Calculated properties

PET-OMat-S (machine-learned potential) run on fcc magnesium finished: shear modulus (Hill average) = 12.10 GPa, Young's modulus (Hill average) = 31.65 GPa, elastic constant C11 = 35.02 GPa, elastic constant C12 = 23.79 GPa, elastic constant C44 = 20.09 GPa, Poisson's ratio (Hill average) = 0.308 [experimental value: Mg (P63/mmc): Young's modulus 43.6 GPa, Poisson's ratio 0.291; Mg (hexagonal, P63/mmc): shear modulus 17.7 GPa]
SCAN run on trigonal Nb2Pb4O9 in P-3m1 finished: volume = 16 Å³/atom
GGA-PBEsol run on CaCu5-type Co5La in P6/mmm finished: density = 8.720 g/cm³, mean distance to the nearest neighbour = 2.494 Å, lattice constant a = 4.928 Å, lattice constant c = 3.926 Å, mean distance from the Co site to its first shell of neighbours = 2.437 Å [experimental value: density 7.983 g/cm³ (CaCu5 type, X-ray density), a = 5.11, c = 3.97 Å]
PET-OMat-S (machine-learned potential) run on orthorhombic CoNiB2 in Pmn2_1 finished: shear modulus (Hill average) = 121.8 GPa, Young's modulus (Hill average) = 318.6 GPa
r²SCAN+D3(BJ) run on monoclinic SnCl4 (tin tetrachloride) in P2/c, ε_biax = +2.4% in the (001) plane, all other strains zero finished: electron effective mass = 0.90 m_e
PET-OMAD-S (machine-learned potential) run on orthorhombic WTiO5 in Pmm2, uniaxial strain ε = -0.8% along [010] finished: volume = 13 Å³/atom
GGA-PBE run on LaSi2TaO8 in I-4m2 finished: computed band gap = 3.0 eV
DFT-LDA run on Bi3TiAl2O9 in P4/mmm (remark: doubtful) finished: density of states within about 0.4 eV of the Fermi level = 0.184 states/eV per atom